Relaxed structures from a DFT study of Au on Nb's site in LiNbO3 (R3c)

They can include metastable forms and reference structures, such as a clean host or a free molecule. Learned potentials proposed many of the starting structures, and made any amorphous part.

A periodic cell (AuLi16Nb15O48, charge -3, net moment 1 μB), relaxed in DD-RSH-CAM with forces of up to 0.19 eV/Å left:
80
Lattice="-5.1376 -8.8986 0 -10.2753 0 0 -5.1376 -2.9662 -9.2559" pbc="T T T"
Li -10.225 -11.812 -9.148
Nb -17.913 -10.316 -8.6
Nb -12.867 -10.368 -8.544
Nb -15.408 -5.95 -8.542
Nb -10.273 -5.932 -8.525
O -9.284 -10.343 -7.949
O -14.497 -10.586 -7.67
O -17.295 -8.811 -7.689
O -12.239 -8.845 -7.662
O -14.41 -7.254 -7.658
O -9.277 -7.236 -7.66
O -6.767 -6.156 -7.66
O -14.704 -4.475 -7.738
O -9.644 -4.42 -7.655
O -11.823 -2.762 -7.659
O -6.795 -2.791 -7.719
O -11.897 -6.144 -7.647
Li -15.415 -8.891 -6.964
Li -10.299 -9.004 -6.933
Li -12.872 -4.351 -6.915
Li -7.608 -4.432 -6.891
Au -5.104 -2.949 -6.295
Nb -12.843 -7.399 -6.214
Nb -7.737 -7.421 -6.213
Nb -10.277 -2.977 -6.225
O -8.685 -8.76 -5.357
O -11.231 -4.282 -5.351
O -16.026 -10.347 -5.333
O -10.968 -10.158 -5.283
O -13.855 -8.706 -5.335
O -16.379 -7.657 -5.32
O -11.246 -7.575 -5.327
O -8.468 -6.004 -5.325
O -13.498 -5.908 -5.339
O -6.38 -4.627 -5.258
O -13.567 -3.19 -5.266
O -8.66 -3.176 -5.342
Li -12.84 -1.496 -4.667
Li -7.67 -1.502 -4.67
Li -15.429 -5.96 -4.649
Li -10.311 -5.926 -4.572
Nb -10.312 -8.991 -3.945
Nb -15.415 -8.907 -3.919
Nb -7.608 -4.475 -3.946
Nb -12.913 -4.365 -3.94
O -9.663 -7.393 -3.058
O -11.839 -5.733 -3.078
O -9.38 -4.71 -3.064
O -11.911 -9.113 -2.975
O -6.762 -9.135 -3.028
O -14.809 -7.386 -3.041
O -4.249 -4.657 -3.048
O -7.068 -2.924 -3.031
O -9.281 -1.301 -3.026
O -4.13 -1.321 -3.006
O -6.746 -5.781 -2.895
O -12.201 -2.941 -2.944
Li -12.797 -7.357 -2.343
Li -7.767 -7.417 -2.32
Li -10.25 -3.031 -2.342
Li -5.151 -2.964 -2.333
Nb -10.26 -5.904 -1.725
Nb -5.144 -5.933 -1.588
Nb -7.705 -1.487 -1.603
Nb -2.556 -1.488 -1.583
O -11.29 -7.222 -0.802
O -13.726 -6.093 -0.843
O -13.45 -8.884 -0.728
O -8.344 -8.855 -0.744
O -6.122 -7.229 -0.696
O -8.661 -6.174 -0.744
O -10.869 -4.401 -0.746
O -5.745 -4.412 -0.692
O -8.704 -2.806 -0.745
O -3.572 -2.772 -0.695
O -11.228 -1.685 -0.688
O -6.081 -1.721 -0.703
Li -10.295 -8.858 -0.048
Li -7.727 -4.48 -0.033
Li -12.795 -4.438 -0.036

A periodic cell (AuLi16Nb15O48, charge -4), relaxed in DD-RSH-CAM with forces of up to 0.14 eV/Å left:
80
Lattice="-5.1376 -8.8986 0 -10.2753 0 0 -5.1376 -2.9662 -9.2559" pbc="T T T"
Li -5.189 -2.939 -8.755
Nb -17.973 -10.337 -8.567
Nb -12.928 -10.326 -8.587
Nb -15.409 -5.936 -8.551
Nb -10.285 -5.92 -8.544
O -6.911 -2.794 -7.886
O -9.297 -10.459 -7.836
O -14.741 -4.485 -7.804
O -14.546 -10.554 -7.688
O -17.332 -8.823 -7.69
O -12.265 -8.807 -7.683
O -14.438 -7.245 -7.665
O -9.29 -7.228 -7.675
O -11.912 -6.154 -7.695
O -6.817 -6.173 -7.701
O -9.659 -4.398 -7.679
O -11.84 -2.766 -7.649
Li -10.318 -9.082 -7.004
Li -15.428 -8.872 -6.975
Li -7.53 -4.403 -7.001
Li -13.14 -4.145 -6.867
Nb -7.741 -7.373 -6.227
Nb -12.809 -7.342 -6.225
Nb -10.282 -2.991 -6.238
Au -5.659 -2.915 -5.485
O -11.017 -9.813 -5.415
O -13.508 -5.85 -5.373
O -8.649 -3.169 -5.363
O -16.005 -10.34 -5.34
O -13.848 -8.656 -5.339
O -8.656 -8.718 -5.344
O -16.371 -7.661 -5.349
O -11.262 -7.404 -5.296
O -8.486 -5.987 -5.325
O -6.347 -4.804 -5.333
O -11.163 -4.288 -5.318
O -13.436 -3.156 -5.246
Li -17.976 -10.355 -4.72
Li -12.851 -10.235 -4.702
Li -15.372 -6 -4.688
Li -10.292 -5.885 -4.544
Nb -7.628 -4.444 -3.96
Nb -12.909 -4.311 -3.968
Nb -15.424 -8.882 -3.945
Nb -10.283 -8.921 -3.94
O -6.758 -9.124 -3.052
O -14.822 -7.35 -3.064
O -9.654 -7.346 -3.084
O -11.807 -5.73 -3.054
O -9.328 -4.68 -3.087
O -9.26 -1.26 -3.054
O -4.144 -1.316 -3.054
O -11.894 -9.113 -2.976
O -4.238 -4.63 -3.049
O -7.101 -2.946 -2.961
O -6.757 -5.741 -2.92
O -12.185 -2.927 -2.913
Li -7.807 -7.353 -2.291
Li -12.792 -7.34 -2.32
Li -10.248 -3.021 -2.322
Li -5.147 -2.959 -2.289
Nb -10.331 -5.899 -1.726
Nb -5.151 -5.925 -1.616
Nb -7.723 -1.463 -1.605
Nb -2.563 -1.456 -1.602
O -8.401 -8.813 -0.834
O -11.283 -7.217 -0.784
O -13.758 -6.118 -0.802
O -8.676 -6.136 -0.79
O -10.899 -4.394 -0.777
O -8.745 -2.791 -0.779
O -13.437 -8.862 -0.728
O -6.145 -7.167 -0.717
O -5.735 -4.385 -0.718
O -3.602 -2.74 -0.712
O -11.271 -1.674 -0.693
O -6.1 -1.705 -0.705
Li -7.739 -4.479 -0.051
Li -10.318 -8.845 -0.043
Li -12.801 -4.412 -0.003

A periodic cell (AuLi16Nb15O48, charge -2, net moment 2 μB), relaxed in DD-RSH-CAM with forces of up to 0.12 eV/Å left:
80
Lattice="-5.1376 -8.8986 0 -10.2753 0 0 -5.1376 -2.9662 -9.2559" pbc="T T T"
Li -5.133 -2.952 -9.205
Nb -17.948 -10.359 -8.561
Nb -12.879 -10.362 -8.561
Nb -15.407 -5.97 -8.559
Nb -10.273 -5.93 -8.523
O -9.31 -10.499 -7.751
O -14.504 -10.594 -7.676
O -12.239 -8.863 -7.665
O -17.333 -8.845 -7.672
O -14.407 -7.265 -7.669
O -9.279 -7.233 -7.652
O -11.9 -6.152 -7.654
O -6.759 -6.173 -7.669
O -14.711 -4.493 -7.74
O -9.648 -4.421 -7.651
O -11.833 -2.768 -7.663
O -6.809 -2.81 -7.744
Li -15.413 -8.9 -6.963
Li -10.309 -8.966 -6.918
Li -7.627 -4.452 -6.916
Li -12.87 -4.39 -6.915
Au -5.138 -2.965 -6.34
Nb -12.841 -7.402 -6.216
Nb -7.722 -7.418 -6.218
Nb -10.266 -2.974 -6.218
O -16.025 -10.346 -5.34
O -10.968 -10.178 -5.285
O -13.856 -8.707 -5.338
O -8.69 -8.724 -5.341
O -16.364 -7.646 -5.333
O -11.239 -7.589 -5.338
O -13.487 -5.911 -5.34
O -8.362 -5.935 -5.346
O -6.254 -4.409 -5.285
O -11.233 -4.275 -5.349
O -13.608 -3.207 -5.28
O -8.655 -3.163 -5.333
Li -17.987 -10.391 -4.672
Li -12.825 -10.378 -4.668
Li -15.418 -5.92 -4.671
Li -10.273 -5.927 -4.599
Nb -10.315 -8.976 -3.937
Nb -15.412 -8.897 -3.912
Nb -12.892 -4.371 -3.939
Nb -7.617 -4.441 -3.938
O -9.671 -7.382 -3.059
O -11.828 -5.729 -3.059
O -9.325 -4.695 -3.064
O -11.916 -9.11 -2.974
O -6.76 -9.129 -3.032
O -14.798 -7.384 -3.029
O -6.711 -5.763 -2.971
O -4.209 -4.67 -3.019
O -12.203 -2.93 -2.97
O -7.074 -2.922 -3.013
O -9.274 -1.292 -3.025
O -4.135 -1.314 -3.015
Li -10.249 -3.015 -2.351
Li -12.811 -7.367 -2.338
Li -7.758 -7.412 -2.348
Li -5.137 -2.966 -2.322
Nb -10.278 -5.931 -1.708
Nb -5.148 -5.936 -1.591
Nb -7.71 -1.473 -1.591
Nb -2.561 -1.485 -1.591
O -11.302 -7.212 -0.762
O -8.664 -6.178 -0.752
O -10.87 -4.412 -0.756
O -13.47 -8.874 -0.705
O -8.35 -8.861 -0.75
O -6.136 -7.228 -0.71
O -13.779 -6.139 -0.745
O -5.753 -4.413 -0.704
O -8.706 -2.8 -0.748
O -3.58 -2.775 -0.704
O -11.231 -1.698 -0.701
O -6.089 -1.71 -0.696
Li -10.288 -8.867 -0.048
Li -7.723 -4.473 -0.04
Li -12.813 -4.449 -0.037

A periodic cell (AuLi16Nb15O48, charge -3, atomic moments summing to 1 μB), relaxed in r2SCAN:
80
Lattice="-5.1376 -8.8986 0 -10.2753 0 0 -5.1376 -2.9662 -9.2559" pbc="T T T"
Li -5.197 -2.949 -9.117
Nb -12.919 -10.36 -8.597
Nb -17.971 -10.377 -8.541
Nb -15.414 -5.95 -8.545
Nb -10.274 -5.93 -8.532
O -6.943 -2.93 -7.92
O -14.59 -10.539 -7.692
O -9.373 -10.465 -7.716
O -17.276 -8.833 -7.663
O -12.174 -8.831 -7.675
O -14.428 -7.324 -7.666
O -9.306 -7.31 -7.652
O -11.956 -6.089 -7.664
O -6.833 -6.13 -7.675
O -14.68 -4.455 -7.698
O -9.57 -4.398 -7.666
O -11.842 -2.861 -7.671
Li -10.339 -8.961 -6.894
Li -15.417 -8.906 -6.934
Li -12.896 -4.389 -6.88
Li -7.62 -4.426 -6.911
Au -5.161 -2.951 -6.291
Nb -12.826 -7.412 -6.236
Nb -7.722 -7.415 -6.223
Nb -10.268 -2.991 -6.22
O -11.169 -7.556 -5.354
O -8.585 -3.105 -5.355
O -16.073 -10.328 -5.335
O -11.06 -10.166 -5.307
O -13.836 -8.774 -5.343
O -8.669 -8.797 -5.343
O -16.308 -7.594 -5.336
O -13.533 -5.893 -5.35
O -8.429 -5.915 -5.342
O -6.239 -4.469 -5.326
O -11.128 -4.402 -5.336
O -13.341 -3.156 -5.309
Li -17.951 -10.372 -4.617
Li -12.844 -10.377 -4.634
Li -5.132 -5.898 -4.642
Li -10.263 -5.971 -4.548
Nb -10.307 -8.998 -3.952
Nb -7.612 -4.432 -3.955
Nb -12.871 -4.347 -3.965
Nb -15.402 -8.892 -3.92
O -9.6 -7.372 -3.087
O -11.814 -5.826 -3.076
O -9.363 -4.625 -3.066
O -4.129 -1.423 -3.053
O -6.805 -9.077 -3.044
O -11.959 -9.048 -2.967
O -14.706 -7.364 -3.029
O -6.721 -5.833 -2.994
O -4.268 -4.618 -3.047
O -7 -2.887 -3.016
O -9.283 -1.362 -3.027
O -12.104 -2.926 -2.921
Li -12.806 -7.361 -2.309
Li -7.774 -7.407 -2.312
Li -10.24 -3.013 -2.286
Li -5.132 -2.98 -2.305
Nb -10.306 -5.931 -1.726
Nb -5.139 -5.928 -1.607
Nb -7.71 -1.466 -1.592
Nb -2.557 -1.482 -1.593
O -8.477 -8.822 -0.842
O -11.294 -7.282 -0.752
O -8.605 -6.118 -0.801
O -13.556 -8.854 -0.696
O -6.115 -7.289 -0.738
O -13.728 -6.086 -0.733
O -10.936 -4.391 -0.744
O -5.823 -4.381 -0.716
O -8.687 -2.859 -0.735
O -3.561 -2.844 -0.701
O -6.033 -1.655 -0.7
O -11.166 -1.634 -0.704
Li -10.304 -8.862 -0.006
Li -12.807 -4.453 -0.003
Li -7.734 -4.485 -0.017
